First-principles data

orthorhombic Ti3TaNb2Ge4 (space group Amm2) | r2SCAN | atomic volume: 16.3 A^3/atom
cubic V4SiSe8 (space group F-43m) | r2SCAN | atomic volume: 20.0 A^3/atom
orthorhombic ScNiSn (space group Pnma) | r2SCAN | atomic volume: 18.0 A^3/atom [lab value: volume 18.03 Å³/atom (diffraction)]
trigonal CaMg2AsSb (space group P3m1) | HSE06 | atomic volume: 25.9 A^3/atom
trigonal Mn2Ga2Ge (space group P-3m1) | PET-OMat-S (machine-learned potential) | atomic volume: 15.3 A^3/atom
tetragonal Y6Cu4AgAu (space group I4/mmm) | r²SCAN+SOC | atomic volume: 21.6 A^3/atom
monoclinic V2Sn3Te10 (space group C2/m) | MACE-MPA-0 (machine-learned potential) | atomic volume: 29.7 A^3/atom
ZrO2 (space group Pnma) | PET-OMat-S+D3(BJ) (machine-learned potential) | atomic volume: 14.2 A^3/atom [lab value: ZrO2 (P21/c): volume 11.72 Å³/atom (diffraction)]
orthorhombic SrMg2Au (space group Cmcm) | r²SCAN+SOC | atomic volume: 26.1 A^3/atom
orthorhombic Ba2Si (space group Pnma) | PBEsol | atomic volume: 36.2 A^3/atom
tetragonal Nb3Au (space group P4/mmm) | PBEsol | atomic volume: 17.4 A^3/atom [lab value: Nb3Au (Pm-3n): volume 17.73 Å³/atom (diffraction)]
cubic pyrochlore Pb2Ta2O7 | PBEsol | atomic volume: 13.9 A^3/atom
monoclinic ThZr2O6 (space group C2/m) | r2SCAN | atomic volume: 14.7 A^3/atom
tetragonal Hf3ZrW4Ag4 (space group I4mm) | r2SCAN | atomic volume: 18.0 A^3/atom
wurtzite ZnS (space group P63mc) | r2SCAN | atomic volume: 19.6 A^3/atom [lab value: volume 19.81 Å³/atom (diffraction)]
TiRu2NiAl2 (space group P4mm) | PBEsol | atomic volume: 13.1 A^3/atom